{"compound": "(100) Rh2SrSiAs surface", "space_group": "I4mm, no. 107", "system": "8.2 Å thick layer", "method": "r2SCAN", "density of states within about 0.2 eV of the Fermi level [states/eV per atom]": 0.533}
{"compound": "ScZrBi", "system": "(001) film, about 8 Å thick (on the ordered crystal's own axes)", "method": "r2SCAN", "density of states within about 0.2 eV of the Fermi level [states/eV per atom]": 0.803}
{"compound": "Mn2TiSe4", "space_group": "Cm", "method": "r2SCAN", "density of states within about 0.2 eV of the Fermi level [states/eV per atom]": 0.271, "spin polarisation near the Fermi level [%]": 87.17, "largest spin moment on one atom [μB]": 4.430}
{"compound": "(100) Cr5V surface", "space_group": "Cmmm, no. 65", "system": "12.0 Å thick layer", "method": "r2SCAN+rVV10", "density of states within about 0.2 eV of the Fermi level [states/eV per atom]": 0.734}
{"compound": "(100) NiIr2Ca2 surface", "space_group": "Immm, no. 71", "system": "10.8 Å thick layer", "method": "v2-sregTM", "remark": "doubtful", "density of states within about 0.2 eV of the Fermi level [states/eV per atom]": 0.759}
{"compound": "(100) Rh2LaSbAs surface", "space_group": "P4/nmm, no. 129", "system": "6.6 Å thick layer", "method": "r2SCAN", "density of states within about 0.2 eV of the Fermi level [states/eV per atom]": 0.713}
{"compound": "(100) Cu5Pd surface", "space_group": "Cmmm, no. 65", "system": "7.3 Å thick layer", "method": "optB88-vdW", "remark": "doubtful", "density of states within about 0.2 eV of the Fermi level [states/eV per atom]": 0.344}
{"compound": "CoPdNi4", "space_group": "P3m1", "system": "(11-20) surface, 3.8 Å film", "method": "PBEsol", "density of states within about 0.2 eV of the Fermi level [states/eV per atom]": 1.582, "spin polarisation near the Fermi level [%]": -78.49, "largest spin moment on one atom [μB]": 1.992}
{"compound": "(100) Ga2PdIrSr surface", "space_group": "P4/nmm, no. 129", "system": "8.7 Å thick layer", "method": "PBEsol", "remark": "doubtful", "density of states within about 0.2 eV of the Fermi level [states/eV per atom]": 0.459}
{"compound": "Hf2CuSi4", "space_group": "Cmcm", "system": "(001) surface, 3.6 Å film", "method": "r2SCAN", "density of states within about 0.2 eV of the Fermi level [states/eV per atom]": 0.539}
{"compound": "(100) Ni2Co2Ru surface", "space_group": "C2/m, no. 12", "system": "7.2 Å thick layer", "method": "r2SCAN", "density of states within about 0.2 eV of the Fermi level [states/eV per atom]": 1.127, "spin polarisation near the Fermi level [%]": -55.12, "largest spin moment on one atom [μB]": 1.939}
{"compound": "PtNi", "space_group": "I4_1/amd, no. 141", "measured": "Ni0.5Pt0.5 (alloy, Fm-3m): ordered moment 0.28 μB (for Ni, magnetic diffuse neutron scattering)", "method": "PBEsol", "density of states within about 0.2 eV of the Fermi level [states/eV per atom]": 1.456, "mean Fermi velocity [10⁵ m/s]": 2.515, "spin polarisation near the Fermi level [%]": -43.17, "largest spin moment on one atom [μB]": 0.658, "orbital moment of the most magnetic element [μB]": -0.016}
{"compound": "TaAu4", "space_group": "I4/mmm", "method": "r2SCAN", "density of states within about 0.2 eV of the Fermi level [states/eV per atom]": 0.407}
{"compound": "(001) Zn3Ni2Hf2 surface", "space_group": "C2/m, no. 12", "system": "11.6 Å thick layer", "method": "r2SCAN", "density of states within about 0.2 eV of the Fermi level [states/eV per atom]": 0.534}
{"compound": "Nb2TaTiN4", "space_group": "P4mm, no. 99", "method": "MVS", "density of states within about 0.2 eV of the Fermi level [states/eV per atom]": 0.422}
{"compound": "(100) ZnPdLaGe2 surface", "space_group": "I-4m2, no. 119", "system": "8.4 Å thick layer", "method": "MS-PBEl", "density of states within about 0.2 eV of the Fermi level [states/eV per atom]": 0.464}